DFT results

At the DFT (PBEsol) level, BiNbO6Sr2 (Amm2) shows a calculated smallest direct gap of 3.383 eV.
At the SevenNet-0 (machine-learned potential) level, YAgTi2O6 (Pmn21) shows a lowest optical phonon at the zone centre (negative if imaginary) of 61.80 cm⁻¹.
At the rVV10 level, α-germanium monotelluride (R3m) shows a lattice constant a of 4.271 Å, a lattice constant c of 11.15 Å, a density of 5.663 g/cm³, a mean distance to the nearest neighbour of 2.873 Å and a shortest distance from Ge to another atom of 2.873 Å. Measurements on GeTe (R3m) find a = 4.165, c = 10.67 Å (rhombohedral distorted rocksalt, 309 K, hexagonal setting, neutron powder diffraction) and a density of 6.14 g/cm³.
At the DFT (PBE) level, Al2ScTa (Pmn21) ((001)-plane biaxial strain: -2%) shows a density of states within about 0.2 eV of the Fermi level of 0.664 states/eV per atom.
According to RPBE, HfO8Ti2Zr (Pm) (uniaxial strain ε = +2% along [001]) has an electron effective mass of 1.04 m_e.
According to rev-vdW-DF2, GeBiSbS4 (R3m) (remark: doubtful: the gap is so narrow that the bands may be inverted) has a hole mass (harmonic mean over directions) of 0.493 m_e.
According to DFT (PBE), SrBa2F6 (P-3m1) (remark: doubtful) has a hole mass (harmonic mean over directions) of 4.951 m_e.
According to PBE+D3(BJ), tungsten sulfide selenide (Cm) ((001)-plane biaxial strain: +1%) has a calculated smallest direct gap of 1.038 eV. Experiment gives WSeS (alloy, P63/mmc) an optical gap of 1.77 eV (1 layer, micro-photoluminescence peak).